First-principles data

r2SCAN meta-GGA run on Ca2Pt3InAl4 (P-4m2), Y substituting for Ca, 25% Y finished: electronic density of states near the Fermi level (within about 0.4 eV) = 0.469 states/eV per atom
DFT (PBEsol) run on Mg4CdZnO6 (C2/m, No. 12), neutral Zn-on-Mg antisite defect (Zn_Mg) (site 1 of 2), simulation box of 24 atoms finished: calculated largest energy gap near the Fermi level = 1.980 eV, calculated gap between the highest occupied and lowest unoccupied levels = 1.980 eV
HSE06 hybrid DFT run on Y4CuIn (P21/m), (010) surface, 7.0 Å film finished: electronic density of states near the Fermi level (within about 0.2 eV) = 0.787 states/eV per atom
r2SCAN meta-GGA run on hcp Ag finished: V/N = 17.3 Å³/atom; vs observed: volume = 17.81 Å³/atom (diffraction)